First-principles data

When a sheet of ZrSeTe (+2% biaxial strain in its plane) is calculated with MS2 (remark: doubtful), the valence band maximum below the vacuum level is 5.01 eV.
We ran vdW-DF-cx on wurtzite gallium phosphide (P63mc) (P = 2 GPa) and found that its calculated E_gap is 1.38 eV. Measurements on GaP (P63mc) find a band gap of 2.19 eV (nanostructure, film, 10 K, photoluminescence excitation).
When La3RuAl2O9 (P4/mmm) is calculated with DFT (PBE) (remark: doubtful: it includes the strain energy of another functional's geometry), the ΔH_f is -2.77 eV atom⁻¹.
When an ultrathin sheet of molybdenum diselenide (at the lattice parameters of MoS2) is calculated with PBE0@PBE, the calculated E_gap is 2.52 eV.
We ran DFT (PBE) on NbTi3Si2Ge2 (Pm) ((001) biaxial strain, ε = -1.5%) and found that its unit-cell parameter a is 4.510 Å, its unit-cell parameter b is 3.583 Å, its c-axis length is 7.672 Å, its crystal density is 5.866 g/cm^3, its mean nearest-neighbour (NN) spacing is 2.595 Å and its shortest Ge–neighbor distance in the first coordination shell is 2.644 Å.
When ordered In0.5Ga0.5P (R3m) ((0001) biaxial strain, ε = -2%) is calculated with DFT (PBE), the lattice strain Δd/d_0 of the (0001) planes is 0.994 %.
We ran DFT (PBE) on Ru7Co (Im-3m) and found that its net magnetic moment μ is 0.58 Bohr magnetons per atom.
When HfWN2 (P-6m2) is calculated with DFT-LDA, the ΔH_f is -1.54 eV atom⁻¹.
When LiAlSi2N4 (I-4) is calculated with r2SCAN meta-GGA (remark: doubtful: it includes the strain energy of another functional's geometry), the ΔH_f is -1.31 eV atom⁻¹.
When TaWO4 (Pmn21) is calculated with DFT (PBEsol), the density of electronic states g(E) within roughly 0.4 eV on either side of the Fermi level is 0.379 states/eV per atom.
We ran DFT (PBEsol) on NaLiCo2O4 (Pmm2) (-0.8% uniaxial strain along [001]) and found that its maximum distance from Na to its first-shell neighbors is 2.302 Å and its average strain perpendicular to the loading direction is 0.149 %.
When Fe2CoPd2 (I4mm) is calculated with r2SCAN meta-GGA, the density of electronic states g(E) within roughly 0.2 eV on either side of the Fermi level is 0.581 states/eV per atom, the near-E_F spin polarization is -61.51 % and the maximum site-projected spin moment is 3.341 Bohr magnetons.
When ordered MoS1.5Se0.5 (P3m1) (P = 1.5 GPa) is calculated with r2SCAN+D3(BJ), the volume per atom is 17.9 Å³ per atom.
When Pt2Ni2GeSi (P-6m2) is calculated with DFT-LDA, the density of electronic states g(E) within roughly 0.2 eV on either side of the Fermi level is 0.634 states/eV per atom.
We ran PET-MAD-S 1.6 (machine-learned potential) on HfTiNbN3 (Imm2) (remark: without LO-TO splitting) and found that its maximum zone-center phonon frequency (no LO-TO splitting) is 553 1/cm.
We ran DFT (PBEsol) on rock-salt VC (Fm-3m) and found that its density of electronic states g(E) within roughly 0.2 eV on either side of the Fermi level is 0.553 states/eV per atom and its Fermi-surface average of v_F is 4.748 10⁵ m/s.